DFT results

Compound & Space group & System & Functional & Average volume per atom [Å3/atom] & experimental value \\
\hline
orthorhombic SrSnO3 & Pnma & [010] axis strained uniaxially by -1% & PBE & 13.7 & unstrained SrSnO3 (Pnma): volume = 13.07 Å³/atom (diffraction) \\